First-principles data

| Compound | Space group | Case | lab value | Theory | Remark | Result |
|---|---|---|---|---|---|---|
| tetragonal CdHgS2 | P-4m2 | -2% uniaxial strain parallel to [110] | - | PBE0@PBE | - | calculated band gap 1.8 eV |
| rutile titanium dioxide | P42/mnm | (001) in-plane biaxial strain of +1.5% | unstrained TiO2 (rutile, P42/mnm): highest zone-centre phonon = 826 cm⁻¹ (Raman) | PET-OMat-S (machine-learned potential) | without LO-TO splitting | top optical phonon 742 cm⁻¹ |